Calculated properties

Crystal & Symmetry & Case & Theory & Remark & Result & experimental value \\
\hline
NiPd$_{3}$Pt$_{4}$Si$_{4}$ & I$\bar{4}$2m & - & PET-OMat-S (machine-learned potential) & - & modulus of rigidity (Hill average) 43.96 GPa; isotropic Young's modulus in the Voigt–Reuss–Hill (VRH) scheme 122.5 GPa; Γ-point frequency of the computational cell's topmost phonon branch 449.2 cm-1; excess enthalpy over a mechanical mixture of P4/nmm PtNiSi and P4/nmm PtPdSi 10.14 meV/atom; VRH Poisson's ratio 0.393; v$_{L}$ (polycrystal) 4.510 km/s & - \\
YCuW2O8 & P-1 & - & SOGGA & - & ΔH$_{f}$ -2.25 eV per atom & - \\
Bi$_{2}$CsF$_{7}$ & Cmmm & - & DFT-PBEsol & - & softest optical mode frequency at q = 0 (negative if unstable) -31.25 cm-1; orientationally averaged electronic relative permittivity ε$_{r}$,∞ 2.926; long-wavelength index of refraction (isotropic average) 1.711 & - \\
CHf$_{2}$O & I4$_{1}$/amd & - & LAK & - & ΔH$_{f}$ -1.84 eV per atom & - \\
lithium niobate-type magnesium titanate & - & - & r²SCAN+D3(BJ) & doubtful & electron band mass 1.92 mₑ & - \\
CaAuAlSi2 & I-4m2 & - & hybrid DFT (HSE06) & - & V/N 18.7 A^3/atom & - \\
AlInN$_{3}$Sc & P3m1 & ε_[1$\bar{1}$00] = -2.25%, uniaxial & DFT-PBEsol & - & softest optical mode frequency at q = 0 (negative if unstable) 129.2 cm-1; average lattice thermal conductivity at room temperature 10.17 W/mK; κ$_{L}$ perpendicular to c at room temperature 10.96 W/mK; lattice thermal conductivity κ$_{L}$ along c at room temperature 8.600 W/mK; isotropic average of the lattice thermal conductivity tensor at room temperature in the absence of isotopic disorder 10.18 W/mK & - \\
CuMnSe$_{2}$ & P$\bar{4}$m2 & - & rVV10 & - & crystal density 5.340 g/cm^3; average distance from each atom to its closest neighbor 2.487 Å; lattice parameter along the a axis 3.963 Å; unit cell dimension c 5.474 Å; Cu-site bond length averaged over the 8 nearest neighbours 2.645 Å & - \\
KCuGaBO4 & I-4 & - & MS1 & - & ΔH$_{f}$ -1.62 eV per atom & - \\
O$_{8}$PbSi$_{2}$Sn & Cmmm & - & DFT-PBEsol & - & bulk elastic modulus 223 GPa & - \\
AlCo$_{2}$Si$_{2}$ & P$\bar{3}$m1 & (10$\bar{1}$0) biaxial strain, ε$_{∥}$ = +1.5%, ε$_{⊥}$ = 0 & r²SCAN+rVV10 & - & calculated bandgap energy 0.00 eV & - \\
CsNaS & R$\bar{3}$m & - & SCAN & - & calculated bandgap energy 2.39 eV & - \\
AsLiO$_{4}$Zn & I$\bar{4}$ & - & hybrid DFT (HSE06) & - & ΔH$_{f}$ -1.69 eV per atom & - \\
Hf$_{6}$S$_{5}$Se & P$\bar{6}$2m & - & DFT-PBEsol & - & V/N 16.8 A^3/atom & - \\
CaCu$_{3}$Mg$_{2}$ & P4/mmm & - & WC & - & N(E) within ~0.2 eV of E$_{F}$ 0.409 states/eV per atom & - \\
WRu2Zn & P4/mmm & - & hybrid DFT (HSE06) & - & N(E) within ~0.2 eV of E$_{F}$ 0.377 states/eV per atom; average band velocity magnitude at E$_{F}$ 4.137 10⁵ m/s; modulus of rigidity (Hill average) 110.6 GPa; isotropic Young's modulus in the Voigt–Reuss–Hill (VRH) scheme 288.5 GPa; single-crystal elastic constant C11 374.4 GPa; single-crystal elastic constant C12 233.4 GPa & - \\
AlCaNO & Pmc2$_{1}$ & - & r²SCAN+D3(BJ)-ATM & - & softest optical mode frequency at q = 0 (negative if unstable) 130.1 cm-1; orientationally averaged electronic relative permittivity ε$_{r}$,∞ 3.922; long-wavelength index of refraction (isotropic average) 1.980 & - \\
LaS$_{2}$Y & R3m & - & rSCAN & - & ΔH$_{f}$ -2.33 eV per atom & - \\
MgBeSe2 & P-4m2 & - & HSE06+BSE & - & n(589 nm) with excitonic effects 2.504 & - \\
Al$_{2}$GaIn$_{2}$Sb$_{5}$ & I$\bar{4}$m2 & - & DFT (LDA) & - & ΔH$_{f}$ -0.14 eV per atom & - \\
BeHg$_{4}$S$_{3}$Te$_{2}$ & R3m & - & SevenNet-l3i5 (machine-learned potential) & without LO-TO splitting & highest-frequency Γ mode without LO–TO splitting 449 cm-1 & - \\
MoN$_{6}$Nb$_{2}$Zr$_{3}$ & P$\bar{6}$m2 & - & optB88-vdW & - & N(E) within ~0.4 eV of E$_{F}$ 0.452 states/eV per atom & - \\
nickel gallium sulfide & C2/m & - & BEEF-vdW & - & calculated bandgap energy 0.30 eV & NiGa2S4 (P-3m1): band gap = 1.6 eV (0 K, indirect absorption edge against temperature) \\
F$_{4}$Rb$_{2}$Ta & Fmmm & - & r²SCAN+D3(BJ) & doubtful: it includes the strain energy of another functional's geometry & ΔH$_{f}$ -2.29 eV per atom & - \\
BiSbSc$_{2}$ & P6$_{3}$/mmc & - & DFT (r2SCAN) & - & softest optical mode frequency at q = 0 (negative if unstable) 57.60 cm-1 & - \\
SeTi$_{2}$ & P6$_{3}$/mmc & at the lattice parameters of Zr$_{2}$Se & DFT-PBEsol & without LO-TO splitting & highest-frequency Γ mode without LO–TO splitting 212 cm-1 & - \\
Al$_{5}$InO$_{18}$Y$_{6}$ & Cm & - & DFT-PBEsol & - & transverse sound velocity v$_{t}$ of the polycrystalline aggregate 4.116 km/s; Debye temperature from elastic constants 598.3 K & - \\
As$_{2}$Li$_{3}$Sc & P$\bar{3}$m1 & - & optB88-vdW & - & N(E) within ~0.2 eV of E$_{F}$ 0.060 states/eV per atom & - \\
Hf$_{3}$S$_{4}$Zr$_{5}$ & Cm & - & DFT (LDA) & doubtful: it includes the strain energy of another functional's geometry & excess enthalpy over a mechanical mixture of P$\bar{3}$m1 Zr$_{2}$S and P$\bar{3}$m1 Hf$_{2}$S 7.572 meV/atom & - \\
Cs$_{2}$MoO$_{2}$S$_{2}$ & C2/c & - & hybrid DFT (HSE06) & - & ΔH$_{f}$ -1.60 eV per atom & - \\
Cu$_{2}$GeS$_{2}$Se$_{2}$Zn & Fmm2 & - & hybrid DFT (HSE06) & - & calculated smallest direct gap 1.147 eV & Cu2GeS2Se2Zn (alloy, I-4): band gap = 1.69 eV (film, external quantum efficiency edge) \\
MgSSe$_{4}$Zn$_{4}$ & I$\bar{4}$m2 & - & DFT-PBEsol & - & softest optical mode frequency at q = 0 (negative if unstable) 46.36 cm-1; orientationally averaged electronic relative permittivity ε$_{r}$,∞ 6.545; long-wavelength index of refraction (isotropic average) 2.558 & - \\